compound & symmetry & system & functional & remark & result & observed \\
\hline
Be$_2$Zn$_2$S$_3$Se & Pm & - & AM05 & - & theoretical band gap 2.56 eV & - \\
ordered GeSe$_{0.5}$Te$_{0.5}$ & R3m & - & r²SCAN & - & theoretical smallest direct gap 1.221 eV & - \\
ordered Ga$_{0.5}$In$_{0.5}$S & R3m & - & SCAN & doubtful & mean electron mass 0.38 electron masses & - \\
Sr$_2$BeP$_2$ & Cmc2$_1$ & - & rMS-RPBEl & - & theoretical band gap 0.00 eV & - \\
MgHg$_3$SeTe$_3$ & Amm2 & - & AM05 & - & volume 33.5 Å³ per atom & - \\
ordered Hg$_{0.25}$Zn$_{0.75}$S & P3m1 & - & PBEsol & - & theoretical band gap 0.84 eV & - \\
YSeF & P63mc & - & DD-r2SCANH & - & theoretical band gap 4.20 eV & - \\
ordered InP$_{0.5}$As$_{0.5}$ & C2/m & - & PET-OMAD-S (machine-learned potential) & - & bulk modulus 53 GPa & - \\
AlB2-type MnB$_2$ & - & - & WC & - & density of states within about 0.4 eV of the Fermi level 0.268 states/eV per atom; largest spin moment on one atom 2.392 μB & ordered moment = 2.6 μB (powder, for Mn, neutron diffraction) \\
BiSb$_3$Nb$_4$O$_{16}$ & P1 & - & PBEsol & doubtful: the cell isn't fully relaxed & energy of formation -2.15 eV per atom & - \\
ordered MgTe$_{0.25}$Se$_{0.75}$ & Pm$\bar{3}$m & - & r²SCAN & - & density 4.364 g/cm³; mean distance to the nearest neighbour 2.800 Å; lattice constant a 5.601 Å; mean distance from Se to its 6 nearest neighbours 2.800 Å; mean distance from Te to its 6 nearest neighbours 2.800 Å & - \\
Re2CoGa & F-43m & on the lattice of Mn2CoGa & SevenNet-l3i5 (machine-learned potential) & without LO-TO splitting & top optical phonon 228 cm⁻¹ & - \\
RuPt & P4/nmm & - & r²SCAN & - & lattice constant a 2.711 Å; lattice constant c 7.830 Å; density 17.08 g/cm³; mean distance to the nearest neighbour 2.651 Å & - \\
WMoRhRu & Pmmm & - & r²SCAN & - & energy of formation -0.06 eV per atom & - \\
Sc4Ga3N7 & R-3m & - & PBEsol & - & theoretical band gap 0.31 eV & - \\
Mo2GaC MAX phase & P63/mmc & - & r²SCAN & - & lattice constant a 3.055 Å; lattice constant c 13.09 Å; density 8.585 g/cm³; mean distance to the nearest neighbour 2.273 Å; shortest distance from C to its first shell of neighbours 2.114 Å; longest distance from C to its first shell of neighbours 2.114 Å & a = 3.01, c = 13.18 Å (MAX phase), density = 8.79 g/cm³ (theoretical density from lattice parameters) \\
ScIn$_2$AlN$_4$ & Pmm2 & - & DSH & - & theoretical band gap 2.36 eV & - \\
Y$_3$Zn$_2$CdIn$_6$ & C2/m & - & r²SCAN & - & energy of formation -0.47 eV per atom & - \\
RuWO$_5$ & Amm2 & - & HSE06 & - & density of states within about 0.2 eV of the Fermi level 0.161 states/eV per atom & - \\
InGa3P3As & R3m & - & r²SCAN & without LO-TO splitting & top optical phonon 374 cm⁻¹ & - \\
SrAl$_2$Te$_4$ & I422 & with the lattice vectors of CaAl$_2$Te$_4$ & r²SCAN & - & mean distance to the nearest neighbour 2.743 Å; mean distance from the Sr site to its 8 nearest neighbours 3.459 Å & - \\
Al4Ga2SbAs5 & R3 & - & PBEsol & doubtful & static permittivity 13.3 & - \\
SrCdSi & P6$_3$/mmc & with the lattice vectors of SrAgSi & PBEsol & - & lowest optical phonon at the zone centre (negative if imaginary) 71.13 cm⁻¹; resistivity from phonons at 300 K (in the basal plane) 65.78 μΩ cm; electron-phonon coupling constant λ 0.633 & - \\
Au$_3$AlRh$_2$S$_6$ & C2/m & - & MGGAC & - & mean electron mass 0.60 electron masses & - \\